Computed values

Eu3TlO (Pm-3m, cubic) was studied in DFT-r2SCAN, where its average volume per atom equals 25.6 Å^3/atom. Within r²SCAN+rVV10, Lu2MgSe4 (Imma, orthorhombic) is found to have an average volume per atom of 24.5 Å^3/atom. Within DFT-HSE06, NiMnF4 (Cmmm, orthorhombic) is found to have an average volume per atom of 12.2 Å^3/atom. B2 ScRu was studied in DFT-PBE, where its average volume per atom equals 16.6 Å^3/atom. Experiment gives it a volume of 16.43 Å³/atom (diffraction). K2HgMnF6 (Fm-3m, cubic) was studied in DFT-r2SCAN, where its average volume per atom equals 16.4 Å^3/atom. Li9Mg7N8 (F-43m) was studied in DFT-r2SCAN, where its average volume per atom equals 10.1 Å^3/atom. Na2BiRuO6 (R-3) was studied in DFT-r2SCAN, where its average volume per atom equals 13.2 Å^3/atom. Within DFT-r2SCAN, Mn2NiAuSb2 (P-4m2, tetragonal) is found to have an average volume per atom of 19.5 Å^3/atom. Li2Fe2O5 (C2/m, monoclinic) was studied in r²SCAN+U, where its average volume per atom equals 9.6 Å^3/atom. CsMn2Zn2As3 (P4mm, tetragonal) was studied in DFT-r2SCAN, where its average volume per atom equals 23.5 Å^3/atom. SrMgAu2 (Fm-3m, cubic) was studied in DFT-PBE, where its average volume per atom equals 23.9 Å^3/atom. Ba3Lu2O6 (R-3c, rhombohedral) was studied in DFT-PBEsol, where its average volume per atom equals 16.9 Å^3/atom.